Q: What does PBE give for a sheet of PdTa2S6?
A: The electron work function is 5.52 eV.

Q: What does PBEsol give for a slab cut parallel to the (11-20) plane of LuB<sub>2</sub> (about 10 Å thick, with Y for the outermost Lu)?
A: The electron work function is 3.00 eV.

Task: estimate the PBE result for IrPd<sub>2</sub>NiGe<sub>2</sub> (001) (P-4m2, no. 115) (6.4 Å film).
Answer: electron work function 4.62 eV

Task: estimate the LDA result for the (110) surface of CoFe (Pm-3m) (7.8 Å film).
Answer: electron work function 5.26 eV

Q: What does PBE give for PdAu (11-20) (R-3m, no. 166) (4.3 Å film)?
A: The electron work function is 5.02 eV.

Task: estimate the r²SCAN+D4 result for LaHg<sub>2</sub> (11-20) (P6/mmm, no. 191) (12.5 Å film).
Answer: electron work function 3.90 eV

Task: estimate the PBEsol result for a slab cut parallel to the (001) plane of TiCu<sub>2</sub> (about 9 Å thick (on the ordered crystal's own axes), with Co for the outermost Cu).
Answer: electron work function 4.32 eV

Q: What does r²SCAN+rVV10 give for a 2D form of VSe<sub>2</sub> (P-3m1, no. 164) (2 layers)?
A: The electron work function is 5.22 eV.
Measurements on VSe2 (P-3m1) find a work function of 5 eV (film, 1 layer, 300 K, synchrotron photoemission).

Q: What does PBE+D3 give for K<sub>3</sub>P (10-10) (P6<sub>3</sub>/mmc, no. 194) (9.9 Å film)?
A: The electron work function is 1.94 eV.

Q: What does PBEsol give for HfTi<sub>2</sub>N<sub>3</sub> (110) (I4/mmm, no. 139) (8.7 Å film)?
A: The electron work function is 2.54 eV.

Task: estimate the PBE result for L11 CoPt (11-20) (R-3m, no. 166) (6.8 Å film).
Answer: electron work function 4.79 eV

Task: estimate the LDA result for a sheet of Cu2SeTe (Pmm2) (1 layer) (remark: doubtful).
Answer: electron work function 5.37 eV

Q: What does PBEsol give for a (10-10) film of Hf (about 11 Å thick, with Zr for the outermost Hf)?
A: The electron work function is 3.19 eV.

Task: estimate the PBEsol result for IrCoGeSi (001) (P2<sub>1</sub>, no. 4) (14.1 Å film).
Answer: electron work function 4.98 eV

Task: estimate the PBEsol result for α-Al (111) (16.3 Å film).
Answer: electron work function 4.11 eV
Experiment gives it a work function of 4.25 eV (single crystal, (111) face, clean surface).

Task: estimate the r²SCAN result for CrNiTe<sub>2</sub> (11-20) (P-3m1, no. 164) (8.0 Å film) (remark: doubtful).
Answer: electron work function 4.68 eV